Simulation summary

formula & space group & theory & remark & V/N [Å³/atom] & expt. \\
\hline
TlSe-type GaInTe$_2$ & - & MACE-MPA-0 (machine-learned potential) & - & 31.4 & - \\
PtU & #63 & LDA & doubtful: this method may have relaxed the cell to another structure than the given one & 19.8 & volume = 21.93 Å³/atom (diffraction) \\
NiTaTi$_2$ & #123 & r²SCAN & - & 15.5 & - \\
HfNSnZn & #63 & PBEsol & - & 18.0 & - \\
InGeTe & C2/m & rVV10 & - & 32.7 & - \\
Sb2TaVO8 & Cm & r²SCAN & - & 13.1 & - \\
Au$_{16}$PdPt$_3$U$_4$ & #215 & PBEsol & - & 18.5 & - \\
AgBaLaO$_4$ & #107 & SevenNet-l3i5 (machine-learned potential) & - & 16.2 & - \\
AlIn$_3$O$_6$ & #44 & r²SCAN & - & 12.7 & - \\
GaInMg$_6$Zn & #190 & HSE06 & - & 20.8 & - \\
S$_3$Se$_3$Ti$_2$Zr & #146 & r²SCAN+D3(BJ) & - & 21.7 & - \\
Mg$_2$O$_4$Si & #70 & r²SCAN+D3(BJ) & - & 10.3 & Mg2O4Si (Pnma): volume = 10.37 Å³/atom (295 K, diffraction) \\
Ba$_2$OS$_5$ & #5 & r²SCAN & doubtful: it relaxed to a cell whose proportions differ from the given one's by over 8% & 27.9 & - \\
Cl$_4$W & #12 & SCAN+rVV10 & - & 22.9 & - \\
BiGe$_2$Sb$_3$Te$_8$ & #6 & rev-vdW-DF2 & - & 31.6 & - \\
A15 IrV$_3$ & - & MACE-MPA-0 (machine-learned potential) & - & 13.4 & volume = 13.70 Å³/atom (diffraction) \\
Cu$_5$In & #65 & r²SCAN+SOC & - & 13.0 & - \\
Hf$_2$TiZn$_{10}$Zr$_7$ & #107 & PET-OMat-S (machine-learned potential) & - & 18.2 & - \\
IrMoNi$_3$Rh$_3$ & #115 & MACE-MPA-0 (machine-learned potential) & - & 13.3 & - \\
AlCuIrNb & #216 & PET-OMat-S+D3(BJ) (machine-learned potential) & - & 14.4 & - \\
Cu$_2$FeGaS$_4$ & #5 & PBEsol & doubtful: it relaxed to a cell whose proportions differ from the given one's by over 8% & 18.1 & - \\
CuHf$_3$Ir$_2$ & #10 & r²SCAN & - & 17.1 & - \\
Ag$_3$AsO$_4$ & #218 & LAK & - & 15.3 & volume = 14.31 Å³/atom (diffraction) \\
F$_5$MnRb$_2$ & #123 & PBEsol & not the ground state & 18.7 & - \\